Computed values

Crystal	Space group	System	experiment	Theory	Remark	Result
monoclinic K<sub>4</sub>P<sub>3</sub>I<sub>3</sub>	Cm, No. 8	-	-	HSE06@PBE	-	calculated E<sub>g</sub>^dir 2.701 eV
tetragonal BaCaTi<sub>2</sub>O<sub>6</sub> (barium calcium titanium oxide)	P4/mmm, No. 123	under an applied pressure of 12 GPa	-	PBE	-	average volume per atom 11.6 Å³ per atom
lanthanum diiodide	-	sheet	-	PBEsol	-	work function φ 3.88 eV
cubic intermetallic MgCuBi	F-43m, No. 216	cell parameters taken from MgCuSn	-	r2SCAN	-	calculated band gap 0.00 eV
Cs3TaNb2O9	Cm	on the lattice of Rb3TaNb2O9	-	PBEsol	doubtful	m<sub>h</sub>* (harmonic average over directions) 1.287 m_0
trigonal VMo<sub>3</sub>N<sub>4</sub> (vanadium molybdenum nitride)	P-3m1, No. 164	-	-	r2SCAN	-	a 2.835 angstrom; c-axis lattice parameter 11.15 angstrom; theoretical density 8.446 g/cc; mean distance to the closest neighbouring atom 2.135 angstrom; shortest center-to-vertex distance in the V coordination polyhedron 2.104 angstrom; maximum first-shell V–neighbour separation r<sub>max</sub> 2.104 angstrom
orthorhombic NiPdGe<sub>2</sub> (nickel palladium germanide)	Pmn2<sub>1</sub>, No. 31	biaxial ε<sub>∥</sub> = -1.5%, (001) plane	-	LDA	-	calculated band gap 0.00 eV
hexagonal tungsten mononitride	P-6m2, No. 187	-1% [1-100] uniaxial strain	-	r2SCAN	-	D(E) averaged from about 0.2 eV below to about 0.2 eV above E<sub>F</sub> 0.495 states/eV per atom; mean magnitude of the group velocity on the Fermi surface 7.293 10⁵ m/s; E<sub>strain</sub> 1.699 meV per atom; uniaxial stress (tension positive) -5.213 GPa
trigonal Na<sub>14</sub>Ni<sub>2</sub>O<sub>9</sub> (sodium nickel oxide)	P-3, No. 147	-	-	PBE+U	-	net magnetization 0.16 μB per atom
trigonal YLaAl<sub>2</sub>O<sub>6</sub> (yttrium lanthanum aluminum oxide)	P-3m1, No. 164	-	-	MACE-MPA-0 (machine-learned potential)	-	average volume per atom 12.9 Å³ per atom
tetragonal Na<sub>2</sub>MnCoAs<sub>2</sub> (sodium manganese cobalt arsenide)	P-4m2, No. 115	(110) in-plane biaxial strain of +1.6%, no out-of-plane cell relaxation	-	PBEsol	doubtful	mean distance to the closest neighbouring atom 2.576 angstrom; shortest center-to-vertex distance in the Mn coordination polyhedron 2.382 angstrom; maximum first-shell Mn–neighbour separation r<sub>max</sub> 2.382 angstrom
Ba3SrMo4O16	P1	-0.75% biaxial strain in the (010) plane	-	PBEsol	-	m<sub>h</sub>* (harmonic average over directions) 3.025 m_0; E<sub>strain</sub> 0.616 meV per atom; ⟨σ<sub>∥</sub>⟩ (tension positive) -0.834 GPa
tetragonal Ba<sub>2</sub>NbSnO<sub>6</sub> (barium niobium tin oxide)	P4/mmm, No. 123	biaxial ε<sub>∥</sub> = +1.5%, (001) plane	-	PBE	-	relative change in the (001) interplanar spacing -0.928 %
orthorhombic Cd<sub>4</sub>Zn<sub>2</sub>SeTe<sub>5</sub>	Pmm2, No. 25	-	-	SevenNet-0+D3(BJ) (machine-learned potential)	-	average volume per atom 31.4 Å³ per atom
tetragonal CaBaZr<sub>2</sub>O<sub>6</sub> (calcium barium zirconium oxide)	P4mm, No. 99	-	-	r2SCAN	doubtful: it includes the strain energy of another functional's geometry	total energy with respect to the P4/mmm structure -2.65 meV per atom
monoclinic Mn<sub>2</sub>CrAsO<sub>7</sub>	Cm, No. 8	-	-	r2SCAN	-	largest on-site spin moment 4.260 μ_B
trigonal Ga<sub>2</sub>CO	P3m1, No. 156	-	-	PET-OMat-S (machine-learned potential)	-	average volume per atom 12.8 Å³ per atom
hexagonal WReS<sub>4</sub> (tungsten rhenium sulfide)	P-6m2, No. 187	-	-	rev-vdW-DF2	-	theoretical density 7.731 g/cc; mean distance to the closest neighbouring atom 2.410 angstrom; a 3.182 angstrom; c-axis lattice parameter 12.20 angstrom; mean distance d<sub>avg</sub> of the 3 nearest atoms from the S site 2.410 angstrom
orthorhombic bismuth tungstate	Cmce, No. 64	-	Bi2WO6 (Pca21): volume = 13.55 Å³/atom (diffraction)	r2SCAN	-	average volume per atom 13.5 Å³ per atom
AgAs2	Pa-3	-	-	MACE-MPA-0 (machine-learned potential)	-	ΔE<sub>f</sub> 0.19 eV per atom
orthorhombic ordered NiGe<sub>0.5</sub>Si<sub>0.5</sub>	Pmn2<sub>1</sub>, No. 31	-	-	PET-OMat-S (machine-learned potential)	-	ΔE<sub>f</sub> -0.38 eV per atom
orthorhombic zinc tin nitride	Pmn2<sub>1</sub>, No. 31	-	-	WC	doubtful: it includes the strain energy of another functional's geometry	ΔE relative to the Pna21 configuration 89.34 meV per atom
MoVS2Se2	P3m1	+3% biaxial strain in the (0001) plane	-	LDA	doubtful: the average over energy may be far from the value at the Fermi level itself, and can even change the other way	D(E) averaged from about 0.2 eV below to about 0.2 eV above E<sub>F</sub> 0.374 states/eV per atom; spin polarisation of the electronic states near the Fermi level -44.11 %
MgIn	P4/mmm	+2% biaxial strain in the (110) plane	-	AM05	-	calculated band gap 0.00 eV